With r²SCAN, we obtain for Co3Ir (space group P21/m) a formation energy of 0.04 eV per atom. With r²SCAN, we obtain for the Ti2Fe2Os2AlSb(100) surface (space group P-4m2) (no spin) (remark: may be polar) a γ_surf of 2.54 J/m2. With r2SCAN+U+rVV10, we obtain for the (0001) surface of KNi2TiO3(AsO4) (space group R-3) a VBM depth below vacuum of 4.65 eV. Calculations on CuZnScO3 (space group R3m) with HSE yield a formation energy of -2.20 eV per atom. Calculations on Rb4Hf2B7N7F12 (space group P-3) with r²SCAN yield a formation energy of -2.66 eV per atom. Calculations on Pt2FeGa (space group P2_1) with r²SCAN yield a total magnetic moment per atom of 0.00 μB/atom. With GGA-PBEsol, we obtain for the (11-21) surface of ZrCoSi (space group P-62m) (no spin) a γ_surf of 2.18 J/m2. Calculations on a neutral missing nitrogen atom in NaCa14B5N15 (space group P4/m) (N-rich) with r²SCAN yield an E_form of -1.08 eV. With r2SCAN+rVV10, we obtain for Cu2CdSnTe2Se2 (space group Fmm2) an atomic volume of 26.9 Å³/atom. Calculations on the (111) surface of Ni4GeP (space group Pnma) (no spin) with r²SCAN yield a workfunction of 4.86 eV. With r2SCAN+rVV10, we obtain for SrLa2Cu2ZnTe3Se3 (space group Cm) a total magnetic moment per atom of 0.00 μB/atom. With r²SCAN, we obtain for Ga2S3 (space group Iba2) an atomic volume of 22.7 Å³/atom. In experiments on Ga2S3 (Cc), the volume is 21.34 Å³/atom (294 K, diffraction).